Crystal & Symmetry & Case & experiment & Method & Remark & Result \\
\hline
Ge$_{2}$Lu & Cmmm, #65 & biaxially strained by +1% in the (100) plane & unstrained Ge2Lu (ZrSi2 type, Cmcm): band gap = 0 eV (a metal, no gap) & optB86b-vdW & - & calculated band gap 0.00 eV \\
EuNi2Ge3 & I4/mmm & - & - & PBE+U & - & largest spin moment on one atom 6.690 μB \\
ordered Ga$_{0.25}$Sc$_{0.75}$N & P$\bar{4}$3m, #215 & - & - & DFT-PBE & - & hole mass (harmonic mean over directions) 2.398 m_e \\
PdSbI & Pca21 & -1.5% biaxial strain in the (001) plane & - & rev-vdW-DF2 & - & density of states within about 0.4 eV of the Fermi level 0.548 states/eV per atom; energy relative to the unstrained cell 2.377 meV/atom; mean in-plane stress, positive in tension -1.086 GPa \\
BiLi$_{2}$NbSe$_{6}$ & R$\bar{3}$, #148 & - & - & AM05 & - & density of states within about 0.2 eV of the Fermi level 0.740 states/eV per atom \\
HgGeAsBi & R3m & - & - & DFT (LDA) & - & density of states within about 0.2 eV of the Fermi level 0.515 states/eV per atom; mean Fermi velocity 3.668 10⁵ m/s \\
gallium arsenide & P6$_{3}$/mmc, #194 & pressurized to 4 GPa & GaAs (F-43m) at ambient pressure: volume = 22.59 Å³/atom (diffraction) & DFT-PBEsol & - & volume 18.0 Å³ per atom \\
AsBa$_{2}$Cl$_{2}$Cs & P$\bar{6}$m2, #187 & uniaxial strain ε = +1.5% along [11$\bar{2}$0] & - & MACE-MPA-0 (machine-learned potential) & without LO-TO splitting & highest zone-center phonon frequency 152 cm⁻¹ \\
ScGaAl2O6 & R3 & +1.5% uniaxial strain along [0001] & - & DFT-PBEsol & - & mean transverse strain -0.293 % \\
Al$_{2}$Cr & P6/mmm, #191 & - & - & DFT-PBEsol & - & calculated band gap 0.00 eV \\
BaHf$_{2}$O$_{6}$Sr & P4/mmm, #123 & - & - & vdW-DF-cx & - & mean electron effective mass 0.46 electron masses \\
ordered Sc$_{0.75}$Al$_{0.25}$N & P4/mmm, #123 & uniaxial strain ε = +2.4% along [110] & - & DFT-PBE & - & volume 11.0 Å³ per atom \\
Ga$_{2}$Th & I4$_{1}$/amd, #141 & biaxially strained by +0.8% in the (001) plane & - & MACE-MPA-0 (machine-learned potential) & without LO-TO splitting & highest zone-center phonon frequency 255 cm⁻¹ \\
MgBr2 & R-3m & on the lattice of MgCl2 & - & PBE+D3(BJ) & - & shear modulus (Hill average) 25.15 GPa; Young's modulus (Hill average) 65.57 GPa; elastic constant C11 100.7 GPa; elastic constant C12 39.59 GPa; elastic constant C13 33.69 GPa \\
CoO$_{5}$SrY$_{2}$ & Immm, #71 & - & - & DFT-PBEsol & - & bulk modulus 146 GPa \\
alpha-calcium pentafluoroaluminate & - & applied [001]–[010] shear of +1.5% & - & DFT-PBE & - & energy relative to the unstrained cell 0.495 meV/atom; shear stress 0.809 GPa \\
cubic CsPbF3 & Pm-3m & +1.5% uniaxial strain along [001] & - & DFT-HSE06 & - & calculated smallest direct gap 3.696 eV \\
cubic cesium lead chloride & Pm$\bar{3}$m, #221 & - & - & PET-OMat-S (machine-learned potential) & without LO-TO splitting & highest zone-center phonon frequency 110 cm⁻¹ \\
HfS$_{2}$Se$_{2}$Sn & Pm, #6 & (100)-plane biaxial strain: +2.4%, cell clamped out of plane & - & PET-OMAD-S+D3(BJ) (machine-learned potential) & - & energy relative to the unstrained cell 11.66 meV/atom; mean in-plane stress, positive in tension 3.287 GPa \\
D022 vanadium trialuminide & I4/mmm, #139 & - & - & WC & - & density of states within about 0.2 eV of the Fermi level 0.249 states/eV per atom; mean Fermi velocity 2.002 10⁵ m/s \\
Cl$_{12}$FeRb$_{4}$Sb & P4/mmm, #123 & biaxially strained by -2% in the (001) plane & - & DFT-PBE & - & density of states within about 0.4 eV of the Fermi level 0.203 states/eV per atom; spin polarisation near the Fermi level 31.94 %; largest spin moment on one atom 3.860 μB; energy relative to the unstrained cell 1.641 meV/atom; mean in-plane stress, positive in tension -0.339 GPa \\
GeS$_{2}$Se$_{2}$Ti & - & 2D sheet & - & DFT-PBE & - & mean in-plane Young's modulus of the sheet 58.95 N/m \\
BN & - & sheet & - & DFT-HSE06 & - & electron affinity 1.00 eV \\
κ-AlCFe$_{3}$ & Pm$\bar{3}$m, #221 & - & - & PET-OMat-S (machine-learned potential) & - & longitudinal speed of sound in a polycrystal 7.707 km/s; transverse speed of sound in a polycrystal 4.458 km/s; elastic Debye temperature 674.6 K \\
KLaHf2Se6 & P4/mmm & - & - & MACE-MPA-0 (machine-learned potential) & - & elastic constant C44 15.16 GPa; Poisson's ratio (Hill average) 0.321; longitudinal speed of sound in a polycrystal 3.874 km/s; transverse speed of sound in a polycrystal 1.990 km/s; elastic Debye temperature 218.5 K \\
BiSbTe3 & - & sheet & - & DFT-HSE06 & - & calculated band gap 1.18 eV \\
Cd2YCP & P4mm & on the lattice of Mg2YCP & - & DFT-r2SCAN & - & density of states within about 0.2 eV of the Fermi level 0.147 states/eV per atom \\
strontium hydride fluoride & F$\bar{4}$3m, #216 & cell parameters taken from BaHF & - & DFT-PBEsol & without LO-TO splitting & highest zone-center phonon frequency 634 cm⁻¹ \\
Al$_{7}$As$_{4}$Sb$_{3}$ & R3m, #160 & biaxially strained by -0.5% in the (0001) plane & - & DFT-PBE & - & calculated smallest direct gap 0.511 eV \\
Sr2SnRuO6 & I4/m & - & - & DFT-PBEsol & - & volume 12.6 Å³ per atom \\
Tb8Fe5B12 & Immm & - & - & DFT-PBE & - & lattice constant a 3.660 Å; lattice constant b 7.228 Å; lattice constant c 26.18 Å \\
Al$_{13}$Co$_{2}$Sn & Amm2, #38 & - & - & LAK & - & density of states within about 0.4 eV of the Fermi level 0.485 states/eV per atom \\